At the HSE06 level, monoclinic VZn (P2_1/m) shows an E_f of 0.0 eV/atom.
At the PBEsol level, trigonal ordered In0.5Al2.5P2Bi (P3m1) shows a wavenumber of the lowest-lying optical phonon at the Brillouin zone centre (negative if imaginary) of 10.97 cm⁻¹.
At the HISS level, orthorhombic indium tantalate (InTaO4) (Cmmm) shows an atomic volume of 12 Å^3/atom. Experiment gives InTaO4 (P2/c) a volume of 11.98 Å³/atom (diffraction).
According to r2SCAN, fergusonite lanthanum niobate (remark: doubtful: it includes the strain energy of another functional's geometry) has an E_f of -3.5 eV/atom.
According to PBEsol, tetragonal Sr2Pd (I4/mcm) has a bulk modulus B of 30 GPa.
At the rVV10 level, rhombohedral zirconium diselenide (ZrSe2) (R-3m) shows an atomic volume of 27 Å^3/atom.
According to HSE06, NbNi6Si (P-6m2) (on the lattice of NbNi6Ga) has an electronic density of states near the Fermi level (within about 0.2 eV) of 0.261 states/eV per atom.
At the PBEsol level, hexagonal Ni3Ag2Bi (P-6m2) (remark: without LO-TO splitting) shows a highest phonon wavenumber at q = 0 (without LO–TO splitting) of 256 cm⁻¹.
At the PBEsol level, MgHgZn2S4 (R3m) (+2.4% biaxial strain in the (0001) plane, other dimensions held) (remark: without LO-TO splitting) shows a highest phonon wavenumber at q = 0 (without LO–TO splitting) of 354 cm⁻¹.
According to LDA, rhombohedral ordered Zr0.5Ti0.5N (R-3m) has an electronic density of states near the Fermi level (within about 0.2 eV) of 0.377 states/eV per atom, an average vF of 6.931 10⁵ m/s and a total-energy difference E − E_P-6m2 of -85.55 meV/atom.
According to PBEsol, tetragonal ordered GeS0.5Se0.5 (I-42d) (remark: without LO-TO splitting) has a highest phonon wavenumber at q = 0 (without LO–TO splitting) of 206 cm⁻¹.
According to DD-PBE0, orthorhombic MgSe2 (Pnnm) has a calculated minimum direct energy gap of 2.071 eV.
According to rVV10, trigonal TaWSe3Te (P3m1) (biaxial ε∥ = +3%, (0001) plane) has a wavenumber of the lowest-lying optical phonon at the Brillouin zone centre (negative if imaginary) of 17.42 cm⁻¹.
According to HSE06, monoclinic ordered Mg0.5Zn0.5SiSbP (C2) has a calculated density of 3.904 g/cm^3, an average nearest-neighbor distance ⟨dNN⟩ of 2.411 Å, a unit-cell parameter a of 8.206 Å, a b lattice parameter of 11.18 Å, a c-axis length of 5.761 Å and a β angle of the conventional unit cell of 133.4 degrees.
According to LDA, tetragonal ordered W0.5Mo0.5Si0.25Ge1.75 (I4mm) (remark: doubtful: it includes the strain energy of another functional's geometry) has a mixing energy relative to WMoGe4 and WMoSi4 in the P4/mmm structure of 11.07 meV/atom.
At the PBEsol level, tetragonal sodium tetraiodoaluminate (NaAlI4) (I-4) (in the unit cell of CuAlI4) shows an εs of 5.